## ZnMgBr2I2 (space group Pmm2, orthorhombic)
MACE-MPA-0+D3(BJ) (machine-learned potential) results
G_VRH: 8.22 GPa
E_VRH: 20.79 GPa
Poisson's ratio (Voigt–Reuss–Hill average): 0.264

## LiCdBi (space group F-43m, cubic)
r2SCAN results
G_VRH: 20.08 GPa
E_VRH: 51.01 GPa
c11: 56.46 GPa
c12: 27.29 GPa
c44: 24.88 GPa
Poisson's ratio (Voigt–Reuss–Hill average): 0.270

## C (space group P43212)
Tersoff (force field) results
G_VRH: 250.1 GPa
E_VRH: 570.9 GPa
energy relative to the R-3 phase: 224.1 meV/atom
Poisson's ratio (Voigt–Reuss–Hill average): 0.141
calculated Vickers hardness (empirical relation): 37.76 GPa
polycrystalline longitudinal sound velocity: 13.14 km/s
observed: C (diamond, Fd-3m): shear modulus = 535 GPa, Young's modulus = 1200 GPa (approximate value), Poisson's ratio = 0.07 (298 K), Knoop hardness = 7000 kgf/mm² (natural), longitudinal speed of sound = 18240 m/s

## TiTaCSi (space group R3m, rhombohedral)
SevenNet-l3i5 (machine-learned potential) results
G_VRH: 68.70 GPa
E_VRH: 180.7 GPa
c11: 241.0 GPa
c12: 92.92 GPa
c13: 135.6 GPa
c33: 269.5 GPa

## HgMgS2 (space group P4/mmm, tetragonal)
PET-OMAD-S (machine-learned potential) results
G_VRH: 33.65 GPa
E_VRH: 88.07 GPa
c11: 124.9 GPa
c12: 52.89 GPa
c13: 52.47 GPa
c33: 125.3 GPa

## MgBeSe2 (space group P63mc)
PET-MAD-S 1.6 (machine-learned potential) results
G_VRH: 27.04 GPa
E_VRH: 69.53 GPa
c11: 89.06 GPa
c12: 33.01 GPa
c13: 29.79 GPa
c33: 128.9 GPa

## GaP (space group P63mc), on the lattice of InP
BLYP results
remark: doubtful
G_VRH: 28.04 GPa
E_VRH: 50.52 GPa
c11: 52.34 GPa
c12: -4.13 GPa
c13: -6.13 GPa
c33: 54.62 GPa
observed: unstrained GaP (F-43m): shear modulus = 56.5 GPa, Young's modulus = 142 GPa

## RuNiAl2 (space group P4/mmm, tetragonal)
PET-OMat-S (machine-learned potential) results
G_VRH: 97.16 GPa
E_VRH: 245.0 GPa
c11: 267.1 GPa
c12: 124.3 GPa
c13: 113.9 GPa
c33: 297.1 GPa

## In2AlN3 (space group Immm, orthorhombic), using the Sc2AlN3 cell parameters
SevenNet-l3i5+D3(BJ) (machine-learned potential) results
G_VRH: 127.3 GPa
E_VRH: 337.2 GPa

## In3Al2P2As3 (space group R3m)
MACE-MPA-0 (machine-learned potential) results
G_VRH: 26.67 GPa
E_VRH: 70.51 GPa
c11: 112.2 GPa
c12: 48.46 GPa
c13: 38.21 GPa
c33: 119.3 GPa

## RuNbO4 (space group Cmmm)
MACE-MPA-0 (machine-learned potential) results
G_VRH: 58.85 GPa
E_VRH: 161.0 GPa

## trigonal Te (space group P3121)
PBEsol results
remark: doubtful
G_VRH: 28.67 GPa
E_VRH: 71.98 GPa
c11: 73.70 GPa
c12: 20.11 GPa
c13: 44.32 GPa
c33: 97.03 GPa
observed: shear modulus = 16.7 GPa (polycrystal, 298 K), Young's modulus = 41 GPa, C11 = 33 GPa (single crystal), C12 = 9.1 GPa (single crystal), C13 = 25.7 GPa (single crystal), C33 = 71.7 GPa (trigonal, single crystal, 298 K)